Computed values

Co3Al2NiPt4 in Amm2 by PBEsol → average volume per atom 12.9 Å^3/atom
Ba2Co3O5 in Immm by PBEsol → average volume per atom 13.1 Å^3/atom
Pt2ScGe in Cmcm by PBEsol → average volume per atom 16.3 Å^3/atom
bismuth oxyselenide (Bi2O2Se) in C2/c by r2SCAN+D4 → average volume per atom 19.8 Å^3/atom; vs measured: Bi2O2Se (I4/mmm): volume 18.49 Å³/atom (diffraction)
ZnCo2Sc in Cmcm by PBEsol → average volume per atom 12.7 Å^3/atom
Hf3SnO8 in P-43m by Hartree-Fock → average volume per atom 11.0 Å^3/atom
Ag5Cu2Au in Pmm2 by PBEsol → average volume per atom 15.4 Å^3/atom
PbO2 in C2/m by PBEsol → average volume per atom 14.8 Å^3/atom; vs measured: PbO2 (P42/mnm): volume 13.87 Å³/atom (diffraction)
Sn2HfS6 in C2/m by PET-MAD-S 1.6+D3(BJ) (machine-learned potential) → average volume per atom 22.8 Å^3/atom
In4CoPd in P4/mmm by r2SCAN+rVV10 → average volume per atom 20.3 Å^3/atom
CrIn2ScO6 in R3 by HSE06 → average volume per atom 11.6 Å^3/atom
Sn2Si5C in Cm by r²SCAN → average volume per atom 20.3 Å^3/atom
AuCoO2 in R-3m by r²SCAN → average volume per atom 11.0 Å^3/atom
CoNiSi4 in Pmmn by PET-OMat-S (machine-learned potential) → average volume per atom 12.9 Å^3/atom
Ga2Al4Ti9 in Cm by PBEsol → average volume per atom 15.9 Å^3/atom
Mg5Ba2Si3 in P4mm by PBEsol → average volume per atom 24.9 Å^3/atom
PtSrO3 in R-3 by SevenNet-0 (machine-learned potential) → average volume per atom 14.4 Å^3/atom
Ta2Mo in P4/mmm by r2SCAN+D3(BJ)-ATM → average volume per atom 17.0 Å^3/atom
CaLa2CSn in Cmmm by PET-OMAD-S (machine-learned potential) → average volume per atom 26.4 Å^3/atom
Cd3SeTe2 in Cc by bond-order (force field) → average volume per atom 31.7 Å^3/atom
Rh2B in Pnma by r2SCAN+D3(BJ) → average volume per atom 11.3 Å^3/atom
Al2SrAs2 in P63/mmc by r2SCAN+D3(BJ)-ATM → average volume per atom 24.5 Å^3/atom
Co3Al4 in C2/m by r²SCAN → average volume per atom 12.7 Å^3/atom
Sc2RhPd in Immm by HSE06 → average volume per atom 17.2 Å^3/atom